Task: estimate the DFT (r2SCAN) result for C14 HfAl2 in P63/mmc.
Answer: formation energy -0.52 eV/atom

Q: What does HSE06, corrected for spin-orbit coupling give for pyromorphite (Pb5(PO4)3Cl)?
A: The calculated VBM–CBM gap is 4.25 eV.

Q: What does r²SCANh give for Eu9MgB20O41S2 in P63/m?
A: The a is 8.252 angstrom and the cell parameter along the c axis is 24.975 angstrom.

Task: estimate the vdW-DF-cx result for LuCoC2 in Amm2.
Answer: total magnetic moment per atom 0.00 μB/atom

Q: What does rVV10 give for Sr2CaWO6 in P21/c?
A: The a is 5.804 angstrom, the b lattice parameter is 5.928 angstrom, the cell parameter along the c axis is 10.101 angstrom and the unit-cell angle β is 125.17 deg.
Measurements on it find a = 5.77, b = 5.854 Å (powder X-ray diffraction, on the paper's own axes).

Task: estimate the hybrid DFT (HSE06) result for PtS in P42/mmc.
Answer: formation energy -0.63 eV/atom
Experiment gives PtS (P42/mmc) a formation enthalpy of -81.6 kJ/mol (cooperite).

Task: estimate the G0W0 from PBE result for cubic BaSnO3 in Pm-3m (on the r2SCAN structure).
Answer: calculated VBM–CBM gap 2.57 eV
Measurements on it find a band gap of 3.1 eV (perovskite).

Q: What does BEEF-vdW give for Y3Sc2Al3O12 in Ia-3d?
A: The V/N is 12.1 A^3/atom.
As measured, Y3Sc2Al3O12 (Ia-3d) has a volume of 11.55 Å³/atom (diffraction).

Q: What does PBE+D3 give for spinel CdCr2Se4 (remark: D3 may have made this false)?
A: The elastic constant C33 is 94.8 GPa, the elastic constant C44 is 33.1 GPa and the elastic constant C66 is 33.1 GPa.

Task: estimate the PET-MAD (a learned potential that was trained on r²SCAN), at its own relaxed structure and not DFT's result for Ni3Ti-type HfPd3.
Answer: V/N 15.7 A^3/atom
Experiment gives HfPd3 (P63/mmc) a volume of 15.57 Å³/atom (diffraction).

Task: estimate the PET-MAD, Reuss's bound at 300 K, on a structure that the potential relaxed and DFT didn't result for antifluorite Be2B.
Answer: bulk modulus 118 GPa
In experiments on it, the bulk modulus is 126 GPa (ceramic, ultrasonic velocity).

Q: What does vdW-DF3-opt2 give for beta-UO3 in P21?
A: The V/N is 15.2 A^3/atom.
Measurements on UO3 (Pm-3m) find a volume of 17.82 Å³/atom (diffraction).